C15 ZrCr2 in Fd-3m by DFT (r2SCAN) → shear modulus of a randomly oriented polycrystal 49.4 GPa, isotropic modulus of elasticity E 123 GPa, aggregate Poisson's ratio 0.250
tetragonal BiCuOSe in P4/nmm by BEEF-vdW → shear modulus of a randomly oriented polycrystal 26.4 GPa, isotropic modulus of elasticity E 70.2 GPa, aggregate Poisson's ratio 0.332, second-order elastic constant C11 127 GPa, second-order elastic constant C12 54.2 GPa, second-order elastic constant C13 49.0 GPa; vs experimental value: Young's modulus = 78.8 GPa (polycrystal, 298 K, ultrasonic pulse echo), Poisson's ratio = 0.25 (298 K)
monoclinic Tl2Te3 in Cc by HSEsol → computed minimum direct band gap 1.10 eV; vs experimental value: Tl2Te3 (C2/c): band gap = 0.7 eV
antifluorite Be2B in Fm-3m by BLYP → bulk modulus K 142 GPa; vs experimental value: bulk modulus = 126 GPa (ceramic, ultrasonic velocity)
B2 HfCo in Pm-3m by PET-OMATPES (a learned potential that was trained on r²SCAN), at its own relaxed structure and not DFT's → ΔHf -0.4 eV/atom; vs experimental value: formation enthalpy = -85.7 kJ/mol (by direct synthesis calorimetry)
EuIn2As2 in P63/mmc by r²SCAN+D4 → spin moment of europium 6.86 Bohr magnetons
MgB4 in Pnma by DFT (LDA) → computed minimum direct band gap 0.74 eV
chalcopyrite LiInTe2 in I-42d, at the r2SCAN+rVV10 geometry by G₀W₀@PBE → computed E_gap 2.5 eV; vs experimental value: band gap = 1.5 eV (tetragonal, direct)
triclinic K2Mn(SO4)2·2H2O in P-1 by optB88-vdW → spin moment of manganese 4.17 Bohr magnetons
monoclinic B4C in Cm, geometry optimized with r2SCAN by LAK → computed E_gap 3.5 eV; vs experimental value: B4C (R-3m): band gap = 2.09 eV (boron carbide, exact stoichiometry not stated; later revised value)
orthorhombic FeOCl in Pmmn by HSEsol → mean atomic volume 17 Å³/atom; vs experimental value: volume = 16.47 Å³/atom (diffraction)
rutile-type OsO2 by DFT-PBEsol → mean atomic volume 11 Å³/atom; vs experimental value: volume = 10.75 Å³/atom (diffraction)
ZrGeO4 in I41/a by MS2 → shear modulus of a randomly oriented polycrystal 91.9 GPa, isotropic modulus of elasticity E 243 GPa, aggregate Poisson's ratio 0.322, second-order elastic constant C11 416 GPa, second-order elastic constant C12 182 GPa, second-order elastic constant C13 142 GPa
monoclinic K4Ge(P2S6)2 in C2/c by rVV10 → ΔHf -0.7 eV/atom
Zr3Al in Pm-3m by DFT (LDA) → shear modulus of a randomly oriented polycrystal 60.1 GPa, isotropic modulus of elasticity E 153 GPa, aggregate Poisson's ratio 0.273, second-order elastic constant C11 164 GPa, second-order elastic constant C12 87.1 GPa, second-order elastic constant C13 87.1 GPa; vs experimental value: Young's modulus = 135 GPa (L1_2)
orthorhombic Cd4P2I3 in Pbca, at the r2SCAN+rVV10 geometry by B3LYP → computed E_gap 2.7 eV